First-principles data

| compound | symmetry | case | theory | remark | result | experimental value |
|---|---|---|---|---|---|---|
| Cu3Te2 | R32 | - | DFT-r2SCAN | - | density ρ 7.439 g/cc; ⟨d<sub>NN</sub>⟩ 2.565 Å; lattice parameter a 6.453 Å; length of lattice vector c 8.278 Å; average of the 8 shortest interatomic distances from the Cu site 2.715 Å | - |
| Ta<sub>2</sub>O<sub>5</sub> | C2/m | P = 12 GPa | MS2 | - | average volume per atom 12.8 Å^3/atom | Ta2O5 (Pmmm) at ambient pressure: volume = 12.73 Å³/atom (diffraction) |
| Au<sub>2</sub>SiS<sub>3</sub> | Cc | - | DFT-PBEsol | - | harmonic average of the effective mass of holes over crystal directions 0.572 m0; modulus of rigidity (Hill average) 13.46 GPa; Young's modulus E in the Hill approximation 32.93 GPa; Poisson's ratio (Hill) 0.223; polycrystalline longitudinal sound velocity 2.342 km/s; v<sub>t</sub> (polycrystal) 1.398 km/s | - |
| AlB<sub>3</sub>N<sub>3</sub>As | Cm | - | DFT-HSE06 | doubtful | computed minimum direct band gap 0.901 eV | - |
| LaBi<sub>2</sub>O<sub>4</sub>I | P4/mmm | - | DFT-PBEsol | - | heat of formation -2.02 eV/atom | - |
| TiOs<sub>2</sub>Ge | Fm-3m | - | DFT-PBEsol | - | mean density of states in a window of roughly ±0.2 eV centred on E<sub>F</sub> 0.054 states/eV per atom; modulus of rigidity (Hill average) 124.6 GPa; Young's modulus E in the Hill approximation 325.1 GPa; second-order elastic constant C<sub>11</sub> 462.6 GPa; second-order elastic constant C<sub>12</sub> 185.4 GPa; second-order elastic constant C<sub>44</sub> 116.0 GPa | - |
| V<sub>2</sub>CP MAX phase | - | - | PBEsol+DMFT | - | computed electronic band gap 0.00 eV | - |
| chalcopyrite ZnSnN<sub>2</sub> | I-42d | (001) in-plane biaxial strain of -0.5% | M06-SX | - | computed minimum direct band gap 1.605 eV; strain energy 0.535 meV/atom; average of the two in-plane principal stresses (tension taken as positive) -0.849 GPa | - |
| Rb2TlCO3F | P21/m | - | DFT-r2SCAN | doubtful | harmonic average of the effective mass of holes over crystal directions 5.298 m0 | - |
| InSb2AlP3As | Amm2 | - | DFT-PBEsol | - | mean density of states in a window of roughly ±0.4 eV centred on E<sub>F</sub> 0.428 states/eV per atom; ω<sub>max</sub>(Γ) of the simulation cell 387.7 1/cm | - |
| In3Sc2Os | P4/mmm | - | SevenNet-0 (machine-learned potential) | doubtful: the cell is unstable against strain in DFT | second-order elastic constant C<sub>44</sub> 6.18 GPa; Poisson's ratio (Hill) 0.416; polycrystalline longitudinal sound velocity 3.137 km/s; v<sub>t</sub> (polycrystal) 1.190 km/s; elastic Debye temperature θ<sub>D</sub> 143.4 K | - |
| Pb3ZnSe2Te2 | R3m | - | PET-MAD-S 1.6 (machine-learned potential) | - | heat of formation -0.52 eV/atom | - |